Calculated properties

formula	symmetry	case	method	result	experiment
ordered HgTe₀.₅S₀.₅	P1	-	PBEsol	calculated bandgap energy 0.61 eV	-
Ga₇N₂P₂As₃	P1	neutral point defect P_N (site 1 of 2), 28-atom cell, from the pure elements	r2SCAN	E_f -0.78 eV	-
Ti2In2N	R-3m	(11-20) surface, 6.2 Å film	HSE06	near-Fermi-level density of states (DOS, window half-width ≈ 0.2 eV) 0.374 states/eV per atom	-
Ni₂Co₃Rh	P3m1	(112̄0) surface plane, 3.8 Å film	r2SCAN	workfunction 4.44 eV	-
ordered Ga₀.₆Al₀.₄P₀.₈Sb₀.₁As₀.₁	Pm	-	r2SCAN	atomic volume 21.3 Å³/atom	-
Ba2Al	P-62m	(10-10) surface, 15.2 Å film	PBEsol	near-Fermi-level density of states (DOS, window half-width ≈ 0.2 eV) 1.150 states/eV per atom	-
MnYGe	P4/nmm	(001) surface plane, 14.3 Å film	PBEsol	workfunction 2.96 eV	-
kagome-staircase V₂Ni₃O₈	-	point defect Ga_V, 1 in 4	HSEsol	calculated maximum gap around the Fermi energy 0.829 eV; calculated HOMO-LUMO gap 0.649 eV; cell spin magnetic moment 10 μB; maximum spin magnetic moment on a single atom 1.701 μB	undoped V2Ni3O8 (Kagome staircase, commensurate antiferromagnetic state, Cmce): band gap = 2.35 eV (single crystal, 1.6 K, optical absorption)
GaAuAg₂F₆	C2/m	(010) surface plane, 8.5 Å film	SevenNet-l3i5 (machine-learned potential)	γ_surf 0.21 J/m^2	-
Mn3Sn2	-	(10-11) film, about 9 Å thick, with Ga for the outermost Sn	HSE06	calculated bandgap energy 0.00 eV	-
Y₄Ge₂N	I4/mmm	(001) surface plane, 15.1 Å film	TM	workfunction 2.81 eV	-
Ag₃Ti₂	P4/nmm	(100) surface plane, 10.0 Å film	r2SCAN	near-Fermi-level density of states (DOS, window half-width ≈ 0.2 eV) 0.715 states/eV per atom; spin polarization P close to the Fermi level 10.41 %; maximum spin magnetic moment on a single atom 1.562 μB	-